{"formula": "Ga3AlP3Sb", "sg": "R3m", "xc": "r2SCAN+D3(BJ)", "remark": "doubtful: the gap is so narrow that the bands may be inverted", "mean electron mass [m_e]": 0.20}
{"formula": "In3Al2AsSb4", "sg": "R3m", "xc": "r2SCAN0", "calculated smallest direct gap [eV]": 1.177}
{"formula": "BaPbTe2", "sg": "R-3m", "xc": "r2SCAN", "density [g/cm³]": 6.315, "mean distance to the nearest neighbour [Å]": 3.365, "lattice constant a [Å]": 4.813, "lattice constant c [Å]": 23.59, "mean distance from the Pb site to its 6 nearest neighbours [Å]": 3.325}
{"formula": "Mg2NiN2", "sg": "C2/m", "case": "+3% biaxial strain in the (001) plane", "xc": "r2SCAN", "longest distance from Ni to its first shell of neighbours [Å]": 1.911, "strain normal to the (001) plane [%]": -1.739}
{"formula": "BaCd2AuZn", "sg": "I4mm", "case": "on the lattice of BaMg2AuZn", "xc": "r2SCAN", "mean distance to the nearest neighbour [Å]": 2.877, "mean distance from the Cd site to its 8 nearest neighbours [Å]": 3.046}
{"formula": "Ti2N2O", "sg": "I4/mmm", "xc": "PBEsol", "remark": "doubtful", "mean electron mass [m_e]": 0.23}
{"formula": "ordered ScTe0.5S0.5", "sg": "P63/mmc", "case": "-1.2% biaxial strain in the (0001) plane", "xc": "LDA", "density of states within about 0.2 eV of the Fermi level [states/eV per atom]": 0.287, "energy relative to the unstrained cell [meV/atom]": 3.110, "mean in-plane stress, positive in tension [GPa]": -1.926}
{"formula": "Ti5Pt3", "sg": "P4/mmm", "xc": "vdW-DF2", "density of states within about 0.2 eV of the Fermi level [states/eV per atom]": 1.178}
{"formula": "CoRu3Ni4", "sg": "P4/mmm", "xc": "PBEsol+DMFT", "calculated band gap [eV]": 0.0}
{"formula": "TaAlSi", "sg": "P3212", "xc": "rSCAN", "volume [Å³/atom]": 15}
{"formula": "calcium metagermanate perovskite", "sg": "Pnma", "case": "-0.75% biaxial strain in the (100) plane", "xc": "PET-MAD-S 1.6 (machine-learned potential)", "volume [Å³/atom]": 10, "observed": "unstrained CaGeO3 (Pnma): volume 10.32 Å³/atom (diffraction)"}
{"formula": "TaNb2VN4", "sg": "P3m1", "xc": "PET-MAD-S 1.6 (machine-learned potential)", "lowest optical phonon at the zone centre (negative if imaginary) [cm⁻¹]": 114.2}
{"formula": "selenium", "sg": "P42/mnm", "xc": "HSEsol", "calculated band gap [eV]": 0.0, "observed": "Se (P3121): band gap 1.85 eV (300 K)"}
{"formula": "magnesium telluride", "sg": "R3m", "xc": "PET-OMAD-S (machine-learned potential)", "elastic Debye temperature [K]": 175.9}
{"formula": "ZnCdGa4O8", "sg": "C2/m", "case": "+2.4% shear strain between [001] and [010]", "xc": "MACE-MPA-0 (machine-learned potential)", "energy relative to the unstrained cell [meV/atom]": 0.955, "shear stress [GPa]": 1.126}
{"formula": "ZrIrZnIn", "sg": "F-43m", "case": "-1% uniaxial strain along [110]", "xc": "r2SCAN", "volume [Å³/atom]": 17}
{"formula": "SrCaMgS3", "sg": "C2/c", "xc": "PBEsol", "hole mass (harmonic mean over directions) [m_e]": 0.507, "shear modulus (Hill average) [GPa]": 37.93, "Young's modulus (Hill average) [GPa]": 94.28, "Poisson's ratio (Hill average)": 0.243, "longitudinal speed of sound in a polycrystal [km/s]": 6.005}
{"formula": "Cd2Zn3Se3Te2", "sg": "R3m", "xc": "PET-OMat-S (machine-learned potential)", "volume [Å³/atom]": 28}
{"formula": "MnPt5Fe2", "sg": "I4/mmm", "xc": "PBEsol", "remark": "not the ground state", "volume [Å³/atom]": 14}
{"formula": "Hg3Zn5S5Se3", "sg": "P3m1", "case": "+1.2% biaxial strain in the (0001) plane", "xc": "PBEsol", "volume [Å³/atom]": 23}
{"formula": "V2IrC", "sg": "R-3m", "xc": "RPA@r2SCAN", "energy of formation [eV/atom]": -0.5}
{"formula": "MgTi2Au3", "sg": "P4/mmm", "xc": "HSE06", "calculated band gap [eV]": 0.0}
{"formula": "CaRhGeSi2", "sg": "I4mm", "xc": "r2SCAN", "phonon-limited resistivity at 300 K [μΩ cm]": 43}
{"formula": "hexagonal tricobalt nitride", "xc": "r2SCAN", "remark": "doubtful; without LO-TO splitting", "top optical phonon [cm-1]": 554}
{"formula": "Mg2V2I3Br5", "sg": "Cm", "xc": "rVV10", "remark": "not the ground state", "Poisson's ratio (Hill average)": 0.288}
{"formula": "Y4Ti4Sn3Ge", "sg": "I4mm", "xc": "PBEsol", "volume [Å³/atom]": 23}
{"formula": "CuAlSn2O6", "sg": "R3", "xc": "r2SCAN", "lattice constant a [Å]": 5.259, "lattice constant c [Å]": 13.62, "density [g/cm³]": 6.473, "mean distance to the nearest neighbour [Å]": 1.973, "shortest distance from O to its first shell of neighbours [Å]": 1.908, "longest distance from O to its first shell of neighbours [Å]": 2.135}
{"formula": "calcium gallate", "sg": "Fd-3m", "xc": "LDA", "remark": "without LO-TO splitting", "top optical phonon [cm-1]": 706}
{"formula": "LaCo4Al3", "sg": "R-3m", "xc": "r2SCAN", "energy of formation [eV/atom]": -0.2}
{"formula": "MgScCuP2", "sg": "P3m1", "xc": "r2SCAN", "volume [Å³/atom]": 18}
{"formula": "TiV2RuN2", "sg": "Imm2", "xc": "PBEsol", "density of states within about 0.2 eV of the Fermi level [states/eV per atom]": 0.642, "shear modulus (Hill average) [GPa]": 116.2, "Young's modulus (Hill average) [GPa]": 299.4, "Drude plasma energy (mean over directions) [eV]": 2.032, "resistivity times mean free path, ρλ (mean over directions) [10⁻¹⁶ Ω m²]": 26.49, "Poisson's ratio (Hill average)": 0.288}
{"formula": "BiSAt", "sg": "P21/m", "xc": "HSE06+D3(BJ)", "lowest optical phonon at the zone centre (negative if imaginary) [cm⁻¹]": 41.10}